DFT results

BiSb<sub>3</sub>S<sub>3</sub> (space group R-3m, rhombohedral) by r2SCAN+D3(BJ) => volume 27.0 Å3/atom
VLuF<sub>6</sub> (space group Fm-3m, cubic) by r2SCAN meta-GGA => spin polarization ratio near the Fermi energy 100 %, highest spin magnetic moment among all atomic sites 1.882 μB
NbGaBa<sub>2</sub>O<sub>6</sub> (space group P4/mmm, tetragonal), uniaxial strain ε = -1.6% along [100] by DD-RSH-CAM => calculated energy gap 3.10 eV
TaPb<sub>2</sub>ScO<sub>6</sub> (space group I4/m, tetragonal), at 6 GPa by ωB97X => calculated energy gap 8.54 eV
rhombohedral AlBiO<sub>3</sub>, uniaxial strain ε = -2.4% along [11-20] by MGGAC => calculated energy gap 3.44 eV
SnPd<sub>2</sub>Ag<sub>3</sub> (space group C2, monoclinic), at 7.5 GPa by r2SCAN meta-GGA => a-axis length 8.556 Å, length of lattice vector b 5.008 Å, lattice constant c 5.475 Å, density 11.21 g cm⁻³, mean nearest-neighbor separation 2.767 Å, shortest Pd nearest-neighbour distance 2.757 Å
In3Al3Se2Te4 (space group Cm), -1% biaxial strain in the (001) plane by rev-vdW-DF2 => total energy per atom referenced to zero strain 1.137 meV atom⁻¹, average in-plane stress (tensile positive) -0.567 GPa
Co<sub>3</sub>Mo (space group Pmmn, orthorhombic) by DFT (PBEsol) => formation enthalpy -0.08 eV per atom [experiment: Co3Mo (P63/mmc): formation enthalpy -21.2 kJ/mol (298 K, solid-electrolyte emf data)]
USb (space group Fm-3m) by r2SCAN meta-GGA (remark: doubtful) => isotropic shear modulus μ (Hill approximation) 29.71 GPa, aggregate Young's modulus Y (VRH) 75.88 GPa, elastic stiffness coefficient c<sub>11</sub> 160.0 GPa, elastic stiffness coefficient c<sub>12</sub> 5.01 GPa, elastic stiffness coefficient c<sub>44</sub> 13.59 GPa, Poisson's ratio ν<sub>H</sub> in the Hill approximation 0.277
Bi<sub>2</sub>CdBa<sub>2</sub> (space group Cmc2<sub>1</sub>, orthorhombic) by sX-LDA => calculated E<sub>g</sub> (direct) 0.190 eV
Ba<sub>2</sub>OTe (space group P4/nmm, tetragonal) by MACE-MPA-0+D3(BJ) (machine-learned potential) => volume 32.0 Å3/atom [experiment: volume 31.49 Å³/atom (200 K, diffraction)]
Sn<sub>2</sub>Fe<sub>3</sub>Ge (space group P6/mmm, hexagonal), parallel spin alignment by DFT (PBEsol) (remark: doubtful) => spin polarization ratio near the Fermi energy -37.11 %
rhombohedral potassium hexafluorobismuthate (space group R-3) by r2SCAN meta-GGA => incompressibility 22 GPa
ZrCuF<sub>6</sub> (space group P-3, trigonal) by SevenNet-l3i5 (machine-learned potential) => volume 16.4 Å3/atom
Hf2CoCu3Al2 (space group P3m1), +1.6% uniaxial strain along [11-20], other dimensions held by MACE-MPA-0 (machine-learned potential) => total energy per atom referenced to zero strain 2.770 meV atom⁻¹, uniaxial stress σ (positive in tension) 3.635 GPa
SnPdHf<sub>6</sub> (space group P3, trigonal) by DFT (PBEsol) => calculated energy gap 0.00 eV